Calculated properties

Q: What does PET-OMat-S (machine-learned potential) give for Zn3InAlO6 [R3m] (at 7.5 GPa)?
A: The average volume per atom is 11.8 Å3/atom.

Task: estimate the Tersoff (force field) result for GeSi₂ [I4̄m2] (biaxially strained by +1% in the (001) plane).
Answer: average volume per atom 21.1 Å3/atom

As measured, Zr (P63/mmc) has a volume of 23.28 Å³/atom (diffraction).
Task: estimate the DFT (PBEsol) result for hexagonal close-packed zirconium.
Answer: average volume per atom 22.5 Å3/atom

Q: What does DFT (PBE) give for GaAlS3 [C2/m]?
A: The average volume per atom is 19.6 Å3/atom.

Measurements on NbC (Fm-3m) find a volume of 11.16 Å³/atom (diffraction).
Q: What does PET-OMat-S (machine-learned potential) give for niobium carbide [P6₃mc]?
A: The average volume per atom is 13.2 Å3/atom.

When SrNbO3 (Pnma) is measured, the volume is 13.07 Å³/atom (diffraction).
Task: estimate the PET-OMat-S (machine-learned potential) result for cubic perovskite SrNbO₃ [Pm3̄m].
Answer: average volume per atom 13.7 Å3/atom

In the lab, CdSe (P63mc) shows a volume of 28.05 Å³/atom (diffraction).
Q: What does PBE+D4 give for hexagonal cadmium selenide?
A: The average volume per atom is 29.1 Å3/atom.

Task: estimate the SevenNet-l3i5 (machine-learned potential) result for Hf₄CN₃ [Pmmm] (-1.2% [001] uniaxial strain).
Answer: average volume per atom 11.8 Å3/atom

Q: What does DFT (PBEsol) give for WCrB₈ [C2/m] (biaxially strained by +0.8% in the (010) plane)?
A: The average volume per atom is 8.0 Å3/atom.

As measured, Li3In2 (R-3m) has a volume of 19.18 Å³/atom (diffraction).
Q: What does DFT (PBE) give for Li₃In₂ [R3̄m]?
A: The average volume per atom is 19.2 Å3/atom.

Measurements on TiN (Fm-3m) at ambient pressure find a volume of 9.49 Å³/atom (diffraction).
Q: What does DFT (PBEsol) give for delta-titanium nitride (pressurized to 12 GPa)?
A: The average volume per atom is 9.0 Å3/atom.

Q: What does DFT (PBEsol) give for SrTiN₂ [P4/nmm] (pressurized to 10 GPa)?
A: The average volume per atom is 13.3 Å3/atom.

In the lab, MoP (P-6m2) shows a volume of 14.35 Å³/atom (diffraction).
Q: What does SevenNet-0 (machine-learned potential) give for MoP [P63/mmc]?
A: The average volume per atom is 14.7 Å3/atom.

Q: What does DFT (PBE) give for ordered CdSe₀.₄Te₀.₆ [R3m]?
A: The average volume per atom is 33.6 Å3/atom.

Q: What does DFT (PBEsol) give for ordered GeS₀.₂₅Se₀.₂₅Te₀.₅ [Pm] (biaxially strained by -1.5% in the (010) plane)?
A: The average volume per atom is 23.2 Å3/atom.

Task: estimate the PET-OMat-S (machine-learned potential) result for ScHf2Zr [Pmm2].
Answer: average volume per atom 22.9 Å3/atom